First-principles data

Formula & Symmetry & System & Method & Remark & Result & lab value \\
\hline
Sb$_{2}$As$_{2}$Te$_{3}$ & Pm & at 6 GPa & r2SCAN+D3(BJ) & - & lattice constant a 6.993 Å; lattice parameter b 4.044 Å; unit-cell parameter c 12.97 Å; density 7.149 g/cm³; ⟨d$_{NN}$⟩ 2.814 Å; minimum first-shell distance around As 2.695 Å & - \\
chromium titanium tungsten nitride Cr$_{2}$TiW$_{2}$N$_{5}$ & P3m1 & +2% biaxial strain in the (0001) plane, other dimensions held & HSE & doubtful & computed electronic band gap 0.00 eV & - \\
rutile SnO2 & P42/mnm & +0.8% uniaxial strain along [110] & PET-MAD-S 1.6 (machine-learned potential) & - & strain energy 0.827 meV per atom; longitudinal stress in uniaxial tension (+) or compression (−) 2.737 GPa & - \\
magnesium cadmium zinc sulfide Mg$_{3}$CdZn$_{2}$S$_{6}$ & Cm & - & GGA-PBEsol & - & cell volume per atom 21.8 Å³ per atom & - \\
C$_{28}$H$_{18}$N$_{6}$ & P$\bar{1}$ & - & HSE06+D3 & - & lattice constant a 7.028 Å; lattice parameter b 8.473 Å; unit-cell parameter c 9.915 Å; density 1.411 g/cm³; ⟨d$_{NN}$⟩ 1.158 Å & a = 7.045, c = 9.768 Å (single crystal, 273 K, single-crystal X-ray diffraction, on the paper's own axes) \\
intermetallic Mg$_{3}$RuAu$_{2}$ & P4/mmm & - & PET-OMat-S (machine-learned potential) & without LO-TO splitting & highest optical phonon frequency at Γ 320 1/cm & - \\
ordered Hf$_{0.5}$Ti$_{0.5}$S$_{0.5}$SeTe$_{0.5}$ & Pm & - & rev-vdW-DF2 & doubtful: the cell's symmetry or starting geometry may have kept it from a lower structure & density of states within about 0.2 eV of the Fermi energy 0.264 states/eV per atom & - \\
TaWSn2S8 & P3m1 & on the lattice of TaWV2S8 & HSE06+D3(BJ) & - & computed electronic band gap 0.00 eV & - \\
Ag$_{2}$MgC$_{2}$O$_{6}$ & P$\bar{3}$ & - & r2SCAN+rVV10 & - & electron effective mass 0.64 mₑ & - \\
Gd3SbO3 & C2/m & at 10 GPa & HISS & not the ground state & computed electronic band gap 1.14 eV & - \\
PtLi8 & I4/mmm & -2.4% biaxial strain in the (001) plane & r²SCAN & doubtful & lattice constant a 8.459 Å & - \\
strontium molybdenum iron phosphide SrMoFeP$_{2}$ & I$\bar{4}$m2 & - & r²SCAN & - & cell volume per atom 18.7 Å³ per atom & - \\
Cu3GaTe4 & I-42m & on the lattice of Ag3GaTe4 & r²SCAN & - & ⟨d$_{NN}$⟩ 2.705 Å; mean bond length between the Cu site and its 4 nearest neighbours 2.698 Å & - \\
ZnCuAgY$_{3}$Mg$_{3}$ & P$\bar{6}$ & - & PET-OMat-S (machine-learned potential) & - & bulk modulus K 55 GPa & - \\
potassium iridium selenide KIrSe$_{2}$ & R$\bar{3}$m & - & HSE & - & bulk modulus K 63 GPa & - \\
Ag6GeSO8 & I41/amd & - & GGA-PBEsol & - & cell volume per atom 13.5 Å³ per atom & volume 14.42 Å³/atom (diffraction) \\
Bi3GaS3Te3 & Pm & +1.2% biaxial strain in the (001) plane & r2SCAN+rVV10 & - & median optical excitation energy 3.070 eV; strain energy 1.693 meV per atom; half-trace of the in-plane stress tensor (compression negative) 0.771 GPa & - \\
intermetallic TiTaMoCo & F$\bar{4}$3m & - & TM & - & enthalpy of formation -0.22 eV atom⁻¹ & - \\
intermetallic La$_{2}$Pt & Pnma & - & GGA-PBEsol & - & enthalpy of formation -0.78 eV atom⁻¹ & - \\
ordered Ga$_{0.625}$Al$_{0.375}$Te$_{0.125}$Se$_{0.875}$ & P3m1 & -2.25% biaxial strain in the (0001) plane, other dimensions held & HSE06+D3 & - & ⟨d$_{NN}$⟩ 2.448 Å; minimum first-shell distance around Te 2.574 Å; longest Te bond length in the first coordination shell 2.574 Å & - \\
SnBi4S7 & Cm & -3% uniaxial strain along [100] & HSE & - & computed electronic band gap 0.90 eV & - \\
beryllium iron silicide BeFeSi & I4mm & - & r²SCAN & - & cell volume per atom 9.5 Å³ per atom & - \\
Ga$_{2}$SSe$_{2}$ & C2/m & - & r²SCAN & - & electron effective mass 0.42 mₑ & - \\
ordered Zn$_{0.5}$Cd$_{0.5}$Sn$_{2}$O$_{3}$ & Pm & - & HSE & - & computed electronic band gap 1.02 eV & - \\